DFT results

crystal, space group, functional, volume [Å³ per atom], experimental value
monoclinic Rh2SbAsSe2, P2_1, HSE06 hybrid DFT, 18.6, -
rhombohedral BiInSb2S6, R3m, r²SCAN+D3(BJ)-ATM, 24.4, -
monoclinic MgZnPb2Br8, C2/m, DFT-LDA, 27.5, -
GeS2, P42/nmc, MACE-MPA-0+D3(BJ) (machine-learned potential), 22.0, GeS2 (I-42d): volume 22.88 Å³/atom (diffraction)